compound	space group	system	observed	functional	remark	result
rhombohedral Pd₃In₂S₂	R3̄m, #166	Se substituting for S (SeS), 1 in every 8 substituted	-	r2SCAN+rVV10	-	average DOS within approximately ±0.4 eV of the Fermi level 0.410 states/eV per atom
orthorhombic TiV₂Mn(100) surface	Immm, #71	4.4 Å thick	-	PBEsol+SOC	doubtful	surface energy σ 2.80 J m⁻²
tetragonal CaTaNO₂	I4/mcm, #140	W substituting for Ta (WTa), 1 in every 8 substituted	-	r²SCAN	doubtful	total spin magnetic moment of the cell 0.484 μB; maximum local spin moment 0.236 μB
La2FeAlO6	C2/m	Ge substituting for Al, 1 in 4	-	r2SCAN+rVV10	not the ground state	total spin magnetic moment of the cell 19 μB; maximum local spin moment 3.952 μB
monoclinic Mg₃MoN₄(110) surface	C2/m, #12	11.2 Å thick	-	PBEsol	-	ionization energy 4.44 eV
BaCaSn	Pnma	(001) surface, 14.3 Å film	-	r²SCAN	-	ionization energy 2.42 eV
Pt3Cu2	R-3m	(10-11) surface, 9.4 Å film	-	HSE06	-	computed energy band gap 0.00 eV
Mg₂Ir₃Sb	-	thin (101̄0)-oriented layer, thickness ≈ 8 Å, indices referred to the ordered cell, In substituted for the outermost Mg	-	HSE06	doubtful	E_vac − EF 4.41 eV
Sn2GeSi9	P1	Al substituting for Sn (next to 2 Ge and 2 Si), 1 in 4	-	r²SCAN	-	computed energy gap between occupied and unoccupied states 0.000 eV
Sr4PSbICl	P2/m	-	-	PET-MAD-S 1.6 (machine-learned potential)	-	bulk elastic modulus 28 GPa
orthorhombic tantalum(V) oxide	Cmmm, #65	Sn substituting for Ta (SnTa), 12.5% Sn-doped	undoped Ta2O5 (Amm2): band gap 4.0 eV (powder, diffuse reflectance)	vdW-DF2	-	computed widest DOS gap near the Fermi level EF 2.547 eV; computed energy gap between occupied and unoccupied states 0.000 eV
monoclinic ZrWMoS₆	Cm, #8	nanosheet, 2-layer stack	-	LDA	-	computed energy band gap 0.21 eV
HfCuGaAl	Pmmm	neutral Cu-on-Al antisite, 32-atom cell	-	HSEsol	-	average DOS within approximately ±0.4 eV of the Fermi level 0.289 states/eV per atom
tetragonal La₂PdZn₄Ga₃	P4̄m2, #115	neutral Pd-on-Zn antisite (PdZn) (site 3 of 3), 30-atom host supercell, chemical potentials taken from the elemental phases	-	PBEsol	-	E_f -0.35 eV
SnGe2	Imma	(110) surface, 9.9 Å film, hydrogen-capped	-	vdW-DF3-opt2	doubtful: it includes the strain energy of another functional's geometry	surface formation energy with respect to the bulk and H₂ molecules 0.503 J m⁻²
monoclinic Ga₄Se₃S	Cm, #8	-	-	r2SCAN+D3(BJ)	-	directionally averaged hole effective mass (harmonic mean) 0.360 m0